## PbCdSe2 in P3m1, #156
PBEsol results
remark: without LO-TO splitting
maximum zone-center phonon frequency (no LO-TO splitting): 180 cm⁻¹

## W2VO6 in P4_2/mnm, #136
HSE06 results
remark: without LO-TO splitting
maximum zone-center phonon frequency (no LO-TO splitting): 894 cm⁻¹

## layered perovskite Sr2TiO4, +3% uniaxial strain along [110]
PBEsol results
remark: without LO-TO splitting
maximum zone-center phonon frequency (no LO-TO splitting): 566 cm⁻¹
experiment: unstrained Sr2TiO4 (I4/mmm): highest zone-centre phonon = 578 cm⁻¹ (powder, Raman)

## RbAs4N3O6 in P6/mmm, #191
rev-vdW-DF2 results
remark: without LO-TO splitting
maximum zone-center phonon frequency (no LO-TO splitting): 2117 cm⁻¹

## BaPd5 in F-43m
PET-OMat-S (machine-learned potential) results
remark: without LO-TO splitting
maximum zone-center phonon frequency (no LO-TO splitting): 229 cm⁻¹

## C2H9N4O4As in Cc, #9
rVV10 results
remark: without LO-TO splitting
maximum zone-center phonon frequency (no LO-TO splitting): 3418 cm⁻¹

## Mo3Mn5 in P4/mmm, #123
PET-OMat-S (machine-learned potential) results
remark: without LO-TO splitting
maximum zone-center phonon frequency (no LO-TO splitting): 252 cm⁻¹

## LiIn2BiSe2 in I-4m2, #119
PBEsol results
remark: without LO-TO splitting
maximum zone-center phonon frequency (no LO-TO splitting): 350 cm⁻¹